{"compound": "V4CN3", "space_group": "Cmm2", "system": "on the lattice of Ta4CN3", "method": "WC", "computed energy gap [eV]": 0.00}
{"compound": "Rh2GaGe", "space_group": "Fm-3m", "method": "optB88-vdW", "computed energy gap [eV]": 0.00}
{"compound": "monoclinic SnSi5", "space_group": "P2/m, no. 10", "method": "hybrid DFT (HSE06)", "computed energy gap [eV]": 0.50}
{"compound": "hexagonal ordered Sc1.5Ga0.5YN3", "space_group": "P-6m2, no. 187", "method": "HISS", "computed energy gap [eV]": 2.83}
{"compound": "monoclinic BaPdSe2O6", "space_group": "C2/c, no. 15", "method": "hybrid DFT (HSE06)", "computed energy gap [eV]": 3.39, "experiment": "band gap 2.15 eV (powder, diffuse reflectance absorption edge)"}
{"compound": "rhombohedral ordered Cd0.2Hg0.4Zn0.4S", "space_group": "R3m, no. 160", "method": "BLYP", "computed energy gap [eV]": 0.46}
{"compound": "monoclinic NbCdBr4", "space_group": "C2/m, no. 12", "system": "on the lattice of NbCdI4", "method": "HSE06+D3(BJ)", "computed energy gap [eV]": 0.00}
{"compound": "monoclinic Mg2ZnCd3Se2Te4", "space_group": "C2, no. 5", "method": "hybrid DFT (HSE06)", "computed energy gap [eV]": 1.90}
{"compound": "rhombohedral BAs", "space_group": "R-3m, no. 166", "method": "DFT (LDA)", "computed energy gap [eV]": 0.18, "experiment": "BAs (cubic, F-43m): band gap 1.81 eV"}
{"compound": "cubic BaLaPt4", "space_group": "F-43m, no. 216", "method": "HSE03", "computed energy gap [eV]": 0.00}
{"compound": "monoclinic ordered Rb0.25K0.5Na0.25Br", "space_group": "P2/m, no. 10", "system": "-1.5% biaxial strain in the (001) plane", "method": "hybrid DFT (HSE06)", "computed energy gap [eV]": 5.34}
{"compound": "Zn2SSe", "space_group": "P-4m2", "system": "+2.4% biaxial strain in the (001) plane, other dimensions held", "method": "DD-RSH-CAM", "computed energy gap [eV]": 3.21}
{"compound": "tetragonal ordered Mg0.5Cd0.5SiP2", "space_group": "I-4, no. 82", "method": "HSEsol", "computed energy gap [eV]": 2.00}
{"compound": "BaMgCu", "space_group": "P4/nmm", "method": "HISS", "computed energy gap [eV]": 0.00}
{"compound": "trigonal CdZrSeO6", "space_group": "P312, no. 149", "system": "on the lattice of CdTiSeO6", "method": "evGW0@r2SCAN", "computed energy gap [eV]": 4.06}
{"compound": "L12 TaCo3", "space_group": "Pm-3m, no. 221", "method": "HSE12", "computed energy gap [eV]": 0.00}
{"compound": "Zn2TiO4", "space_group": "Imma", "method": "BLYP", "computed energy gap [eV]": 1.57, "experiment": "Zn2TiO4 (cubic inverse spinel, Fd-3m): optical gap 3.56 eV (direct Tauc plot, phase assigned within multiphase powder, diffuse reflectance Tauc plot)"}
{"compound": "Li5CuO2Te", "space_group": "P4/mmm", "method": "QSGW", "computed energy gap [eV]": 3.34}
{"compound": "monoclinic Cs2Cd2SnTe4", "space_group": "C2/m, no. 12", "method": "DD-RSH-CAM", "computed energy gap [eV]": 1.78}
{"compound": "CdZn2Se3", "space_group": "P3m1", "system": "at 1.5 GPa", "method": "SCAN+rVV10", "computed energy gap [eV]": 1.27}
{"compound": "orthorhombic La2NiSb", "space_group": "Amm2, no. 38", "method": "OFR2", "computed energy gap [eV]": 0.00}
{"compound": "cubic MgAuGa", "space_group": "F-43m, no. 216", "method": "hybrid DFT (HSE06)", "computed energy gap [eV]": 0.00}
{"compound": "rhombohedral LiInSe2", "space_group": "R-3m, no. 166", "method": "DFT (r2SCAN)", "computed energy gap [eV]": 1.29, "experiment": "LiInSe2 (Pna21): band gap 2.83 eV (300 K, UV-vis-NIR transmission)"}
{"compound": "rhombohedral Ga2In5As2Sb5", "space_group": "R3m, no. 160", "method": "hybrid DFT (HSE06)", "computed energy gap [eV]": 0.00}